First-principles data

compound & symmetry & case & functional & result & experimental value \\
\hline
Rb2CaThO4 & P2/m, no. 10 & +3.6% biaxial strain in the (010) plane & optB86b-vdW & computed min. direct gap 3.068 eV & - \\
B3N2P & C222 & - & evGW@r2SCAN & computed min. direct gap 2.815 eV & - \\
MgCd2Te3 & Cmc21, no. 36 & - & optB86b-vdW & computed min. direct gap 1.210 eV & - \\
YRhTe & F-43m, no. 216 & - & r2SCAN+SOC & computed min. direct gap 0.536 eV & - \\
BaBe2N2 & I4/mcm, no. 140 & - & DFT (PBEsol) & computed min. direct gap 1.302 eV & - \\
BaSr2Zr3O9 & P4/mmm, no. 123 & - & PBE0-1/3 & computed min. direct gap 6.736 eV & - \\
ilmenite-type LiNbO3 & R-3, no. 148 & - & DD-r2SCANH & computed min. direct gap 6.503 eV & LiNbO3 (R3c): smallest direct gap = 4.12 eV (optical absorption) \\
Zn6SeTe5 & R3, no. 146 & - & vdW-DF3-opt2 & computed min. direct gap 0.951 eV & - \\
CsKAs2O4 & C2, no. 5 & on the lattice of CsKSb2O4 & r2SCAN meta-GGA & computed min. direct gap 2.883 eV & - \\
Cs2BiOF5 & I4mm, no. 107 & on the lattice of Cs2SbOF5 & HSE06 hybrid DFT & computed min. direct gap 3.628 eV & - \\
KRbAg2O4 & Amm2 & at 10 GPa & TASK & computed min. direct gap 1.588 eV & - \\
HfOHI & R-3m, no. 166 & - & HSE06+D3(BJ) & computed min. direct gap 3.531 eV; m_h* (harmonic average over directions) 0.451 m_e; G_Hill 35.51 GPa; polycrystalline Young's modulus (Hill) 90.11 GPa; elastic constant C11 193.6 GPa; elastic constant C12 61.68 GPa & - \\
HfSn3S5Se3 & R3m, no. 160 & - & HSE12s & computed min. direct gap 1.132 eV & - \\
ordered Mg0.75Zn0.25O & P-43m, no. 215 & - & WC & computed min. direct gap 2.615 eV & - \\
InAl2N3 & P3m1, no. 156 & - & HISS & computed min. direct gap 2.868 eV & - \\
Ag2NaInBr4 & P2/m, no. 10 & - & DFT (PBEsol) & computed min. direct gap 1.944 eV & - \\